FeRhAl2 (space group P4/mmm) by SevenNet-0 (machine-learned potential) -> C44 84.97 GPa, polycrystalline Poisson's ratio ν (Hill average) 0.339, polycrystalline longitudinal sound velocity 5.618 km s⁻¹, transverse sound velocity vt of the polycrystalline aggregate 2.776 km s⁻¹, θD^el 397.2 K
β-iron disilicide, (100) plane strained biaxially by +1.5% by GLLB-SC -> directionally averaged hole effective mass (harmonic mean) 0.253 mₑ; vs experimental value: unstrained FeSi2 (Cmce): hole mass 0.9 m_e (multi-band fit to Udono's measured conductivity)
TiIr2Ni (space group I-4m2) by RPA@PBEsol (remark: doubtful: it includes the strain energy of another functional's geometry) -> formation enthalpy -0.50 eV/atom
KMn2Br7 (space group Cmmm) by TM (remark: not the ground state) -> magnetization M 0.80 μB per atom
In2BiAs (space group P-4m2) by PBEsol+D3 -> incompressibility 48 GPa
Na2CdPb (space group Cmcm) by PET-MAD-S 1.6 (machine-learned potential) -> Hill-averaged shear modulus GH 10.76 GPa, polycrystalline Young's modulus (Hill) 26.99 GPa, polycrystalline Poisson's ratio ν (Hill average) 0.254, polycrystalline longitudinal sound velocity 2.509 km s⁻¹, transverse sound velocity vt of the polycrystalline aggregate 1.441 km s⁻¹, θD^el 154.6 K
Ta15Co (space group Cmmm) by GGA-PBEsol -> θD^el 249.6 K
TiNi2Pt (space group P4/mmm), (001) plane strained biaxially by +3% by HSE -> average Fermi velocity 3.107 10⁵ m/s
CrTa4ZrB6 (space group P2/m) by optB88-vdW -> cell volume per atom 12.1 Å3/atom
HfW2N (space group P4/nmm), using the HfTa2N cell parameters by PET-OMAD-S (machine-learned potential) -> C44 109.3 GPa, polycrystalline Poisson's ratio ν (Hill average) 0.271, polycrystalline longitudinal sound velocity 4.706 km s⁻¹, transverse sound velocity vt of the polycrystalline aggregate 2.636 km s⁻¹, θD^el 356.1 K
KClF6 (space group R-3m), (11-20) plane strained biaxially by -0.8% by HSE -> calculated direct band gap 4.548 eV, E_strain 0.442 meV per atom, avg. in-plane stress (+ = tension) -0.253 GPa
C16H16N2S4 (space group P-1), at 4 GPa by optB88-vdW (remark: doubtful) -> directionally averaged hole effective mass (harmonic mean) 5.045 mₑ